First-principles data

At the r2SCAN meta-GGA level, Co3Ni2Pt (C2/m) shows an atomisation energy per atom of 4.92 eV per atom and a total DOS at the Fermi energy of 0.659 per eV per atom.

According to r2SCAN meta-GGA, AlVN₂ (aluminum vanadium nitride) (P6₃/mmc) has a calculated density of 5.30 g/cm³, an energy relative to competing phases of 127 meV per atom and an atomisation energy per atom of 5.83 eV per atom.

According to r²SCAN+rVV10, Sr₂CaO₃ (strontium calcium oxide) (Fddd) has a calculated density of 4.60 g/cm³, an energy relative to competing phases of 26 meV per atom and an atomisation energy per atom of 5.54 eV per atom.

At the r²SCAN+rVV10 level, K₂ZrGe₂O₇ (C2/c) shows a bulk modulus B0 of 72 GPa.

According to r2SCAN meta-GGA, ordered Mg₀.₈Cd₀.₂O (I4/m) has a bulk modulus B0 of 161 GPa.

According to r2SCAN meta-GGA, ScTi₁₅O₃₂ (scandium titanium oxide) (I4̄m2) has a volume of 11.5 Å³/atom.

According to r²SCAN+rVV10, Ba₁₉Se₂₁ (barium selenide) (P1̄) has a shear elastic modulus of 17 GPa and an E of 44 GPa.

According to r2SCAN meta-GGA, UAl26B54 (P6/mmm) (no spin) has a volume of 8.7 Å³/atom.

At the r2SCAN meta-GGA level, IrPt₃Si₂ (iridium platinum silicide) (P6̄2m) shows a volume of 14.4 Å³/atom.

At the DFT (PBEsol) level, 6H perovskite Ba₃Fe₂TeO₉ (remark: the magnetic order is undecided) shows a magnetic moment of 0.00 Bohr magnetons per atom.

According to GW (G0W0@r²SCAN), antiperovskite Sr₃GeO (Pnma) (start: r²SCAN) has a computed bandgap energy of 1.05 eV.

According to r²SCAN+rVV10, ordered CdTe₀.₇₅S₀.₂₅ (Pmm2) has a bulk modulus B0 of 46 GPa.

At the r2SCAN meta-GGA level, the (010) surface plane of Be₁₃Al₂Si₁₃P₂₈ (P1) shows a surface energy σ of 1.33 J m⁻².

According to r2SCAN meta-GGA, ScHfCN (P4/mmm) has a calculated density of 8.65 g/cm³, an energy relative to competing phases of 42 meV per atom, an atomisation energy per atom of 7.31 eV per atom and a total DOS at the Fermi energy of 0.06 per eV per atom.

According to r²SCAN+rVV10, Cs6SiTeF8 (Fm-3m) has a shear elastic modulus of 14 GPa and an E of 35 GPa.

According to r²SCAN+rVV10, the (107) surface plane of ZnAlSiN₃ (I4̄2d) (remark: may be polar) has a surface energy σ of 2.92 J m⁻².

According to r2SCAN meta-GGA, the (111) surface plane of intermetallic Sc₅MgCu₄ (P4/m) has an electron work function of 3.62 eV.

At the r²SCAN+rVV10 level, the (20-21) surface of CuGe10MoTe8Se4 (P3m1) shows a surface energy σ of 0.46 J m⁻².

At the r²SCAN+rVV10 level, PbHg₁₀TcTe₄S₈ (P1) shows a volume of 28.3 Å³/atom.

In the lab, TeO3 (R-3c) shows an optical gap of 3.1 eV (at an unstated temperature, by diffuse reflectance). According to HSE06 hybrid DFT, TeO₃ (tellurium(VI) oxide) (Pnma) has a computed bandgap energy of 2.94 eV.

According to HSE06 hybrid DFT, CaAlTaO₅ (calcium aluminum tantalum oxide) (C2/c) has a magnetic moment of 0.00 Bohr magnetons per atom.

According to r²SCAN+rVV10, MgSe (magnesium selenide) (P6₃/mmc) has a volume of 20.3 Å³/atom.

According to r2SCAN meta-GGA, CaZn₃Al₂Ta₂O₁₂ (Pn3̄) has a formation energy from the elements of -2.74 eV per atom.

At the r²SCAN+rVV10 level, Hf₄Ge₅Se₅ (I4mm) shows a computed bandgap energy of 0.00 eV.

At the RPBE level, the (0001) surface plane of Au₂Nb₄N₃ (gold niobium nitride) (R3̄m) (slab: large) shows a RPBE adsorption energy of H of 0.26 eV, an adsorption energy of OH calculated with the RPBE functional of 0.90 eV and a RPBE adsorption energy of H relative to that of OH of -0.64 eV.

At the r²SCAN+rVV10 level, NaLi₂Sr₈Cu₂Si₄I₂Cl₃ (R3̄m) shows a magnetic moment of 0.00 Bohr magnetons per atom.

According to r2SCAN meta-GGA, Rh (metallic rhodium) (Amm2) has a formation energy from the elements of 0.07 eV per atom.

At the r2SCAN meta-GGA level, the (101) surface plane of CrB-type manganese monoboride shows a surface energy σ of 2.52 J m⁻².

At the r²SCAN+rVV10 level, intermetallic CsTi₉Sn₃Bi₄ (P6̄m2) shows a volume of 24.5 Å³/atom.

At the r²SCAN+rVV10 level, In₄As₃Se (I4̄2m) shows a magnetic moment of 0.00 Bohr magnetons per atom.

According to r²SCAN+rVV10, GdSb₁₇As₆TeS₃₅ (P1) has an energy relative to competing phases of 24 meV per atom.

At the r2SCAN meta-GGA level, intermetallic ErZn₂ (Imma) shows an area-weighted mean surface energy from the Wulff construction of 1.29 J m⁻², a fractional area of the dominant set of symmetry-equivalent faces on the Wulff polyhedron of 37 %, a flatness of the Wulff construction of 1.16, a degree of elongation of the equilibrium particle shape of 1.09, a Wulff shape sphericity Ψ of 0.94 and an energy of formation for a particle 5 nanometres in size of -0.259 eV per atom.